Calculated properties

hafnium disulphide (space group I4/m), at the lattice parameters of TiS2
functional: r²SCAN
theoretical minimum vertical band gap: 0.949 eV

CFe2Ga2Y (space group P4/mmm), (001)-plane biaxial strain: -3%
functional: SOGGA
frequency of the lowest Γ-point optical mode (negative values denote imaginary frequencies): 129.7 cm^-1

niobium diarsenide (space group C2/m), biaxially strained by +3% in the (100) plane, cell otherwise fixed
functional: N12
theoretical Eg: 0.00 eV
observed: unstrained NbAs2 (C2/m): band gap = 0 eV (a metal, no gap)

AlN4ScY2 (space group P2/m)
functional: PBEsol
formation energy from the elements: -1.63 eV/atom

MnSnN2 (space group I-42d)
functional: LDA
remark: not the ground state
density of electronic states g(E) within roughly 0.2 eV on either side of the Fermi level: 0.228 states/eV per atom
electron spin polarization in an energy window around EF: 51.80 %
highest spin magnetic moment among all atomic sites: 4.164 Bohr magnetons

Pb3CdS4 (space group Pmmm)
functional: GAM
remark: doubtful
orientationally averaged effective hole mass (harmonic average): 0.183 mₑ

ilmenite-type calcium tin oxide, biaxially strained by +2% in the (0001) plane, cell otherwise fixed
functional: LDA
theoretical Eg: 2.71 eV
observed: unstrained CaSnO3 (R-3): band gap = 4.4 eV (powder, optical absorption)

CsAgS (space group P-6m2)
functional: HSE06
theoretical Eg: 1.47 eV